First-principles data

compound & space group & system & method & remark & result & measured \\
\hline
rock-salt AlP & Fm-3m & - & vdW-DF3-opt2 & - & atomic volume 16.2 Å³/atom & - \\
tetragonal Tl$_2$ZnSiTe$_4$ & I$\bar{4}$2m & neutral Tl-site vacancy (V$_\text{Tl}$), relative to the pure elements, supercell of 32 atoms & r²SCAN & - & formation enthalpy 1.28 eV & - \\
NbOI3 & C2 & Br substituting for I (site 3 of 3), 8.33% Br & r2SCAN+rVV10 & - & cell parameter a 14.48 Å; cell parameter along the b axis 3.927 Å; c-axis lattice parameter 12.50 Å; d$_{avg}$ (doped site to nearest atom) 2.458 Å; change in cell volume per atom -1.118 % & - \\
orthorhombic ordered Ga$_{0.5}$Al$_{0.5}$BAs$_2$ & Amm2 & Ga-site Hg (Hg$_\text{Ga}$), 1 of 4 replaced & HSE & doubtful & total magnetization of the cell 0.000 μB; highest spin magnetic moment among all atomic sites 0.000 μB & - \\
TiAl3-type Pd$_3$In & I4/mmm & In-site Ni (Ni$_\text{In}$), 1 of 8 replaced & r²SCAN & - & cell parameter a 4.066 Å; c-axis lattice parameter 7.630 Å; average distance from the dopant site to its 12 nearest neighbors 2.765 Å; change in cell volume per atom -1.331 % & - \\
orthorhombic Rb$_2$PdCl$_3$I & Amm2 & - & r2SCAN-L & - & electron effective mass 1.05 mₑ & - \\
ilmenite-type ZnSnO3 & R-3 & (11-20) surface, 5.3 Å film & HSE & - & theoretical energy band gap 3.13 eV & bulk ZnSnO3 (R-3): optical gap 3.7 eV (at an unstated temperature, by optical absorption) \\
Fe$_6$Co & - & (11$\bar{2}$0)-oriented slab, approx. thickness: 10 Å, orientation: {321} (parent cubic basis) & HSE & - & mean density of states in a window of roughly ±0.2 eV centred on E$_F$ 0.345 states/eV per atom; spin polarization around the Fermi energy -30.51 %; highest spin magnetic moment among all atomic sites 3.178 μB & - \\
tetragonal GaPSe$_4$ & P$\bar{4}$2c & Se-site Sb (Sb$_\text{Se}$), 1 of 32 replaced & DFT-LDA & doubtful: it includes the strain energy of another functional's geometry & substitution energy 1.32 eV & - \\
tetragonal Ti$_2$Pd$_2$Ag(100) surface & P4/mbm & 7.4 Å thick film & optB88-vdW & - & mean density of states in a window of roughly ±0.2 eV centred on E$_F$ 1.415 states/eV per atom & - \\
Mo3Cr4 & I4/mmm & (110) surface, 8.4 Å film & GGA-PBEsol & - & mean density of states in a window of roughly ±0.2 eV centred on E$_F$ 0.991 states/eV per atom & - \\
trigonal Ag$_5$In$_3$ & P3m1 & Ag-site Pt (Pt$_\text{Ag}$) (site 3 of 5), 1 of 20 replaced & PET-OMat-S (machine-learned potential) & - & substitution energy 0.19 eV & - \\
monoclinic K$_2$CdSbH(010) surface & P2$_1$/m & 7.2 Å thick film & PET-OMAD-S (machine-learned potential) & - & surface energy 0.33 J/m2 & - \\
YbNiC2 & Amm2 & (010) surface, 4.5 Å film & DFT-LDA & 4f levels left out & E$_{vac}$ − E$_{CBM}$ 4.16 eV & - \\
rhombohedral Ge$_2$SiC & R3m & Si-site Ga (Ga$_\text{Si}$) (next to 3 C and 1 Si), 25% Ga doping & GGA-PBEsol & - & mean density of states in a window of roughly ±0.4 eV centred on E$_F$ 0.186 states/eV per atom & - \\
trigonal ordered Hf$_{0.75}$Ti$_{0.25}$As(11$\bar{2}$0) surface & P3m1 & 9.3 Å thick film & HSE & - & mean density of states in a window of roughly ±0.2 eV centred on E$_F$ 0.415 states/eV per atom & - \\